Simulation summary

AlTaSe2Te2, atomically thin sheet, +3% uniaxial strain along a shortest lattice vector by DFT-PBEsol → DOS near EF (about ±0.2 eV) 0.321 states/eV per atom, σ2D (uniaxial, tensile positive) 0.574 N/m
CdPb (P-6m2) by DFT-PBEsol → DOS near EF (about ±0.2 eV) 0.453 states/eV per atom
delta-TiH2, -2.25% biaxial strain in the (110) plane, other dimensions held by DFT (r2SCAN) → DOS near EF (about ±0.2 eV) 0.488 states/eV per atom, Fermi velocity averaged over the Fermi surface 2.095 10⁵ m/s, strain energy Es 6.351 meV per atom, mean in-plane stress (negative in compression) -6.946 GPa
NbC (P-6m2), on the lattice of NbN by SCAN → DOS near EF (about ±0.2 eV) 0.673 states/eV per atom, Fermi velocity averaged over the Fermi surface 4.343 10⁵ m/s
LiCuO4 (Amm2), on the lattice of AgCuO4 by DFT-PBE → DOS near EF (about ±0.2 eV) 1.130 states/eV per atom
VPtNi (Imm2), -3.6% biaxial strain in the (010) plane, other dimensions held by DFT-PBEsol → DOS near EF (about ±0.2 eV) 0.727 states/eV per atom, Fermi velocity averaged over the Fermi surface 4.023 10⁵ m/s
ZrTiNi2Si4 (Pm) by DFT (LDA) → DOS near EF (about ±0.2 eV) 0.328 states/eV per atom
L12 NbRu3, at 7.5 GPa by DFT (LDA) → DOS near EF (about ±0.2 eV) 1.041 states/eV per atom, Fermi velocity averaged over the Fermi surface 5.191 10⁵ m/s, GH 157.4 GPa, VRH-averaged elastic modulus E 410.7 GPa, elastic modulus C11 488.5 GPa, elastic modulus C12 279.9 GPa
MnFeGe4 (I422) by DFT-PBE → DOS near EF (about ±0.2 eV) 0.532 states/eV per atom, spin polarization near EF -23.84 %, highest spin moment of any atom 1.379 μ_B
CoPt2NiAl4 (I4mm), +2% biaxial strain in the (001) plane by DFT (r2SCAN) → DOS near EF (about ±0.2 eV) 0.354 states/eV per atom, spin polarization near EF -17.33 %, highest spin moment of any atom 1.349 μ_B
Ti2Ru4IrAl3 (P4mm), -2.4% biaxial strain in the (001) plane by DFT-PBEsol (remark: doubtful: the k-mesh, or the interpolation on it, may be too coarse) → DOS near EF (about ±0.2 eV) 0.440 states/eV per atom
SrZnOsO4 (I4mm), at 3 GPa by DFT-PBEsol → DOS near EF (about ±0.2 eV) 0.422 states/eV per atom
ZrTe2 (P-3m1), +0.5% biaxial strain in the (0001) plane by DFT (LDA) → DOS near EF (about ±0.2 eV) 0.338 states/eV per atom, Fermi velocity averaged over the Fermi surface 5.324 10⁵ m/s, strain energy Es 0.394 meV per atom, mean in-plane stress (negative in compression) 0.455 GPa
Sn3CGe2 (I-4m2), +0.75% biaxial strain in the (001) plane by DFT-PBE → DOS near EF (about ±0.2 eV) 0.180 states/eV per atom, strain energy Es 0.780 meV per atom, mean in-plane stress (negative in compression) 0.710 GPa
Zn3Bi (I4/mmm) by DFT (r2SCAN) → DOS near EF (about ±0.2 eV) 0.290 states/eV per atom, Fermi velocity averaged over the Fermi surface 13.73 10⁵ m/s
WCo2 (P-3m1) by MS2 → DOS near EF (about ±0.2 eV) 0.667 states/eV per atom, Fermi velocity averaged over the Fermi surface 4.595 10⁵ m/s, spin polarization near EF 18.17 %, highest spin moment of any atom 1.531 μ_B
Co2IrPd2Si5 (P4mm) by DFT-PBE → DOS near EF (about ±0.2 eV) 0.577 states/eV per atom
Mg3Ir (P63/mmc) by DFT-PBE (remark: doubtful) → DOS near EF (about ±0.2 eV) 0.329 states/eV per atom
HfCr3N4 (Pm-3m) by DFT-PBEsol (remark: not the ground state) → DOS near EF (about ±0.2 eV) 0.492 states/eV per atom, spin polarization near EF 45.49 %, highest spin moment of any atom 2.557 μ_B
ZrCrN2 (P4/mmm) by DFT (r2SCAN) → DOS near EF (about ±0.2 eV) 0.322 states/eV per atom, Fermi velocity averaged over the Fermi surface 6.010 10⁵ m/s, spin polarization near EF 39.42 %, highest spin moment of any atom 2.752 μ_B
isoferroplatinum (Pt3Fe) by DFT-PBEsol (remark: not the ground state) → DOS near EF (about ±0.2 eV) 1.059 states/eV per atom, Fermi velocity averaged over the Fermi surface 3.188 10⁵ m/s, spin polarization near EF -35.46 %, highest spin moment of any atom 3.329 μ_B [observed: ordered moment = 3.3 μB (for Fe, neutron diffraction)]
Mg3CuO4 (Pm-3m) by DFT (r2SCAN) → DOS near EF (about ±0.2 eV) 0.164 states/eV per atom, GH 115.9 GPa, VRH-averaged elastic modulus E 286.4 GPa, elastic modulus C11 307.9 GPa, elastic modulus C12 116.7 GPa, elastic modulus C44 131.8 GPa
MgIn2Si2 (P4mm) by TPSS → DOS near EF (about ±0.2 eV) 0.322 states/eV per atom
TiCuW2 (R3m) by SCAN → DOS near EF (about ±0.2 eV) 1.024 states/eV per atom
fcc Ca by r2SCAN+rVV10 → DOS near EF (about ±0.2 eV) 1.153 states/eV per atom, unscreened plasma energy averaged over polarisation directions 4.611 eV, direction-averaged ρλ 12.79 10⁻¹⁶ Ω m²
ordered Ta0.5Nb0.5P (Pmm2), -3% biaxial strain in the (001) plane by DFT-PBE (remark: doubtful) → DOS near EF (about ±0.2 eV) 0.127 states/eV per atom
B2 CoAl, at 2.5 GPa by BLYP → DOS near EF (about ±0.2 eV) 0.463 states/eV per atom
Si5C3 (Pm), -1% uniaxial strain along [100] by DFT-PBEsol → DOS near EF (about ±0.2 eV) 0.143 states/eV per atom, strain energy Es 1.233 meV per atom, σ (uniaxial, tension positive) -2.904 GPa
Sc2Ta2Al3 (P6/mmm), +1% biaxial strain in the (0001) plane by DFT (LDA) → DOS near EF (about ±0.2 eV) 0.598 states/eV per atom
LaInGa (P-6m2), on the lattice of LaHgGa by DFT-PBEsol → DOS near EF (about ±0.2 eV) 0.553 states/eV per atom, Fermi velocity averaged over the Fermi surface 5.026 10⁵ m/s
Ta3CN2 (Amm2), +0.5% biaxial strain in the (010) plane by DFT-PBE (remark: doubtful: the average over energy may be far from the value at the Fermi level itself, and can even change the other way) → DOS near EF (about ±0.2 eV) 0.220 states/eV per atom
Ta2VMn (P2/m), +2% biaxial strain in the (001) plane by revPBE → DOS near EF (about ±0.2 eV) 0.996 states/eV per atom, Fermi velocity averaged over the Fermi surface 3.651 10⁵ m/s